Calculated properties

MgMnC2O6 (R-3) by SOGGA11 => highest spin moment of any atom 4.604 Bohr magnetons
B1 N1 (P-6m2), +1.5% axial strain in the [0001] direction by vdW-DF-cx => volume 9 Å³/atom [experiment: unstrained B1 N1 (F-43m): volume 5.91 Å³/atom (diffraction)]
K2NiF4-type Ba2SnO4, (001) biaxial strain, ε = -0.8% by r²SCAN => out-of-plane strain normal to (001) 0.606 %
RhSn2 (I4/mcm), +1% biaxial strain in the (001) plane by MACE-MPA-0 (machine-learned potential) => softest optical mode frequency at q = 0 (negative if unstable) 80.59 cm^-1